- KSbO3 (potassium metaantimonate) (R-3), (10-11) facet, 18.2 Å thick film: PBE0 theoretical smallest direct gap 5.039 eV
- ScBiFe2O6 (R3), Zr substituting for Sc, 1 in 4: r2SCAN meta-GGA (remark: not the ground state) density of states within about 0.4 eV of the Fermi level 0.151 states/eV per atom, spin polarisation near the Fermi level -100 %, net spin moment of the cell 39 μB, largest spin moment on one atom 3.806 μB
- thortveitite (scandium disilicate): DFT-LDA lattice constant a 6.429 Å, lattice constant b 8.417 Å, lattice constant c 4.674 Å, density 3.471 g/cm³, mean distance to the nearest neighbour 1.705 Å, β of the conventional cell 102.5 °; vs experimental value: a = 6.503, b = 8.498, c = 4.682 Å (structure refinement, on the paper's own axes), density 3.3 g/cm³ (thortveitite)
- Pb3SSeTe (P3m1): PW91 (remark: doubtful) hole mass (harmonic mean over directions) 0.108 m_e
- GaSnTe2 (P4/mmm), (110) surface, 12.2 Å film: DFT (PBEsol) surface energy 0.21 J/m²
- ZrVWC2(11-20) slab (R3m), 7.7 Å thick film: DFT (PBEsol) surface energy 3.10 J/m²
- H2CdO2 (P-3m1), isolated sheet, 3-layer stack: HSE06@PBE theoretical smallest direct gap 3.563 eV
- BaSnS2, (010) film, about 12 Å thick, with Ca for the outermost Ba: HSE06@PBE ionization energy 4.72 eV
- BeZn2S3 (P3m1), neutral Zn vacancy (site 1 of 2), supercell size: 24 atoms: LAK theoretical widest gap near the Fermi level 3.852 eV, theoretical gap between filled and empty levels 0.000 eV
- SnSiO4 (P-421m), (100) surface, 4.5 Å film: DFT (PBEsol) electron affinity 5.38 eV
- SnGeBi4Te8 (Cm), sheet, 2 layers: PET-OMAD-S+D3(BJ) (machine-learned potential) cleavage energy 0.78 J/m²
- AgAl (P2/m), Au replacing Ag (next to 10 Ag and 2 Al), 1/16 substitution: DFT (PBEsol) (remark: doubtful: it includes the strain energy of another functional's geometry) substitution energy -0.24 eV
- GaAl2P3 (P1), Zn replacing Al (site 2 of 4), 1/8 substitution: MACE-MPA-0 (machine-learned potential) substitution energy 0.81 eV
- HfLiGa(11-20) slab (P-6m2), 6.6 Å thick film: DFT (PBE) mean distance to the nearest neighbour 2.632 Å, distance between the film's outermost nuclei 5.188 Å, shortest distance between two atoms 2.447 Å
- wurtzite magnesium telluride: PET-OMAD-S+D3(BJ) (machine-learned potential) volume 32.0 Å³ per atom; vs experimental value: volume 33.00 Å³/atom (diffraction)
- ScTaInC (P63mc), neutral Sc vacancy, biaxially strained by +0.8% in the (0001) plane, cell of 32 atoms: DFT (PBEsol) density of states within about 0.4 eV of the Fermi level 0.430 states/eV per atom
- B20 RhSn(0 0 1) slab, 7.6 Å thick film: rSCAN work function 4.52 eV
- 1T-TiS2 (P-3m1), Sc substituting for Ti, under +3% of biaxial strain in the (0001) plane, 25% Sc: r2SCAN+rVV10 density of states within about 0.4 eV of the Fermi level 0.229 states/eV per atom
- rutile stannic oxide(0 0 1) slab, 8.1 Å thick film: HSE06@PBE theoretical band gap 1.92 eV; vs experimental value: bulk SnO2 (P42/mnm): band gap 3.6 eV (bulk)
- NbWSe2Te2 (P-6m2), Sb replacing W, 1/4 substitution: optB88-vdW (remark: doubtful: it includes the strain energy of another functional's geometry) substitution energy 2.74 eV
- Sr2LaRuO6 (R-3), neutral Sr vacancy, supercell size: 30 atoms: DFT (PBE) (remark: not the ground state) theoretical gap between filled and empty levels 0.000 eV
- PtNiSi2 (Pmn21): DFT (PBE) volume 13.9 Å³ per atom
- ScBN2 (Pmc21): MACE-MPA-0 (machine-learned potential) formation energy -1.06 eV per atom
- InGaNSb(11-20) slab (R3m), 3.9 Å thick film: DFT (PBEsol) surface energy 0.31 J/m²
- Sc2OSSe(11-20) slab (P63mc), 5.3 Å thick film: DFT-LDA electron affinity 3.82 eV
- PdNiSi2 (Pmn21), (100) surface, 10.2 Å film: DFT (PBEsol) work function 4.77 eV
- In2Ga3PAs4 (R3m), (11-20) surface, 4.1 Å film: r2SCAN meta-GGA surface energy 0.52 J/m²
- Sn2CGe (R3m): PET-MAD-S 1.6 (machine-learned potential) formation energy 0.63 eV per atom
- LiSbSe2 (Cm), (010) surface, 5.6 Å film: HSE06@PBE theoretical band gap 0.54 eV
- LaLu5Al2O12 (Cm): r2SCAN meta-GGA volume 12.9 Å³ per atom
- beta-BaZrP2O8, Ge replacing P, 1/6 substitution: PW91 (remark: doubtful: it includes the strain energy of another functional's geometry) substitution energy 5.15 eV
- Rh (rhodium metal) (Fm-3m): DFT (PBEsol) volume 13.5 Å³ per atom; vs experimental value: volume 13.75 Å³/atom (diffraction)